First-principles data

sX-LDA predicts that Sn₂HfSiO₆ (space group R3) has a calculated smallest valence-to-conduction band gap at the same k-point of 3.759 eV and a hole conductivity effective mass (directional harmonic mean) of 0.441 m_0.
GW (G₀W₀@HSE06) gives SrBi₂TiO₆ (space group R3) (under 4 GPa) a calculated smallest valence-to-conduction band gap at the same k-point of 4.179 eV.
r²SCAN predicts that Zn5S2Se3 (space group R3m) has a calculated smallest valence-to-conduction band gap at the same k-point of 1.934 eV. Experimentally, ZnS0.4Se0.6 (alloy, F-43m) has a band gap of 2.83 eV (film, optical transmittance).
HSE06 gives In₂GaBP₄ (space group Pmm2) (lattice parameters set to In₂GaBAs₄ values) a calculated smallest valence-to-conduction band gap at the same k-point of 0.987 eV.
r²SCAN+D3(BJ) predicts that MgS₂ (space group Pa3̄) (biaxially strained by -2% in the (001) plane) has a calculated smallest valence-to-conduction band gap at the same k-point of 2.846 eV.
HSE06 predicts that Cs₂La₂ZnCdTe₆ (space group Amm2) has a calculated smallest valence-to-conduction band gap at the same k-point of 2.412 eV.
GLLB-SC predicts that AlB₂N₃ (space group I4̄m2) has a calculated smallest valence-to-conduction band gap at the same k-point of 5.835 eV.
mTASK predicts that Mo₃S₃Se₂Te (space group Cm) (+1.5% (001) biaxial strain, out-of-plane dimension fixed) has a calculated smallest valence-to-conduction band gap at the same k-point of 1.528 eV.